Simulation summary

## Cd3 Mg1 S1 Te3 [No. 156], Se_S center, 1-in-4 replacement
DFT-HSE06 results
theoretical largest Eg near the Fermi energy: 1.630 eV
theoretical gap between the highest occupied and lowest unoccupied levels: 1.630 eV

## Cu1 F6 Si1 [No. 2]
WC results
remark: doubtful
theoretical largest Eg near the Fermi energy: 4.484 eV

## ordered Cd0.2Zn0.8Te [No. 8], neutral V_Te center (site 2 of 5), 30-atom supercell
DFT-PBEsol results
theoretical largest Eg near the Fermi energy: 1.540 eV
theoretical gap between the highest occupied and lowest unoccupied levels: 1.540 eV

## Ag1 La1 Mo2 O8 [No. 82], W_Mo center (site 1 of 2), 25% W doping
DFT-HSE06 results
theoretical largest Eg near the Fermi energy: 4.378 eV
theoretical gap between the highest occupied and lowest unoccupied levels: 4.378 eV

## Na2Ge3P3 [P-1]
DFT-r2SCAN results
theoretical largest Eg near the Fermi energy: 1.399 eV
theoretical gap between the highest occupied and lowest unoccupied levels: 1.399 eV

## Ba2 O5 W1 [No. 62], Sb_W center, 1-in-4 replacement
DD-r2SCANH results
theoretical largest Eg near the Fermi energy: 3.501 eV
theoretical gap between the highest occupied and lowest unoccupied levels: 0.898 eV
net spin magnetic moment per cell: 1 μB
largest local magnetic moment (spin contribution): 0.454 μB
lab value: undoped Ba2 O5 W1 (Pnma): band gap 3.9 eV (powder, UV-vis diffuse reflectance)

## C3 Ge1 Si4 [No. 26]
DFT-HSE06 results
theoretical largest Eg near the Fermi energy: 1.329 eV
theoretical gap between the highest occupied and lowest unoccupied levels: 1.329 eV

## Ba1 O3 Ti1 [No. 38], Zr_Ti center, 1-in-8 replacement
DFT-HSE06 results
theoretical largest Eg near the Fermi energy: 3.816 eV
theoretical gap between the highest occupied and lowest unoccupied levels: 3.816 eV
lab value: undoped Ba1 O3 Ti1 (tetragonal perovskite): band gap 3.2 eV (approximate value)

## K2 S4 Sr1 Zn2 [No. 12], neutral Sr_i center, 27-atom supercell
r2SCAN+rVV10 results
theoretical largest Eg near the Fermi energy: 1.545 eV
theoretical gap between the highest occupied and lowest unoccupied levels: 1.545 eV

## B25 In2 P27 [No. 44], close dopant pair
DFT-PBEsol results
theoretical largest Eg near the Fermi energy: 0.246 eV
theoretical gap between the highest occupied and lowest unoccupied levels: 0.246 eV

## Zn2SiO4-II, Fe_Zn center, 1-in-12 replacement
DFT-r2SCAN results
remark: doubtful
theoretical largest Eg near the Fermi energy: 2.021 eV
lab value: undoped Zn2SiO4 (willemite, R-3): band gap 5.4 eV

## thortveitite-type Ca2As2O7
r2SCANh results
theoretical largest Eg near the Fermi energy: 5.446 eV
theoretical gap between the highest occupied and lowest unoccupied levels: 5.446 eV

## HgZn3Te4 [R3m], Al substituting for Zn (site 3 of 3), 16.7% Al
TASK results
remark: doubtful
theoretical largest Eg near the Fermi energy: 0.777 eV

## Mg5 Mn1 S6 [No. 12], neutral F_i center, 36-atom supercell
HSEsol results
theoretical largest Eg near the Fermi energy: 1.691 eV
theoretical gap between the highest occupied and lowest unoccupied levels: 1.128 eV
net spin magnetic moment per cell: 14 μB
largest local magnetic moment (spin contribution): 4.549 μB

## Ga2Al5As7 [R3m], neutral Al vacancy (site 4 of 5), 42-atom cell
DFT-HSE06 results
theoretical largest Eg near the Fermi energy: 1.093 eV
theoretical gap between the highest occupied and lowest unoccupied levels: 0.000 eV

## stannite-type Cu2ZnSiS4, Te_S center, 1-in-16 replacement
DFT-HSE06 results
theoretical largest Eg near the Fermi energy: 2.026 eV
theoretical gap between the highest occupied and lowest unoccupied levels: 2.026 eV
lab value: undoped Cu2ZnSiS4 (wurtz-stannite, Pmn21): band gap 2.97 eV (300 K, indirect)

## K2 O3 Pb2 [No. 199]
GW (G0W0 from HSE06) results
theoretical largest Eg near the Fermi energy: 2.880 eV
theoretical gap between the highest occupied and lowest unoccupied levels: 2.880 eV

## Ag1 Au2 Cs1 Se2 [No. 12], neutral Au_Cs center, 36-atom supercell
vdW-DF results
theoretical largest Eg near the Fermi energy: 1.524 eV
theoretical gap between the highest occupied and lowest unoccupied levels: 1.524 eV

## C1 K1 N1 Se1 [No. 14]
PBEsol+D3(BJ) results
theoretical largest Eg near the Fermi energy: 3.750 eV
theoretical gap between the highest occupied and lowest unoccupied levels: 3.750 eV

## Ag2 Ge1 Hg1 S1 Te3 [No. 8], Br_S center, 1-in-4 replacement
DFT-HSE06 results
theoretical largest Eg near the Fermi energy: 0.585 eV
theoretical gap between the highest occupied and lowest unoccupied levels: 0.000 eV

## S1 Se1 W1 [No. 187], Cl_S center, 1-in-8 replacement
optB88-vdW results
theoretical largest Eg near the Fermi energy: 0.518 eV
theoretical gap between the highest occupied and lowest unoccupied levels: 0.000 eV
lab value: S1 Se1 W1 (P3m1): optical gap 1.89 eV (film, 1 layer, 4 K, reflectance contrast and photoluminescence)

## ZrSiO4 [I41/amd]
CAM-B3LYP results
theoretical largest Eg near the Fermi energy: 9.787 eV
theoretical gap between the highest occupied and lowest unoccupied levels: 9.787 eV
lab value: band gap 6.5 eV (body-centred tetragonal, approximate)

## RbCuO2 [C2/c], K substituting for Rb, 1 in 8
DFT-PBEsol results
theoretical largest Eg near the Fermi energy: 0.893 eV
theoretical gap between the highest occupied and lowest unoccupied levels: 0.893 eV

## As2 Ba1 O11 Ta2 [No. 166], Ge_As center, 25% Ge doping
r2SCAN+D3(BJ) results
theoretical largest Eg near the Fermi energy: 2.963 eV
theoretical gap between the highest occupied and lowest unoccupied levels: 0.000 eV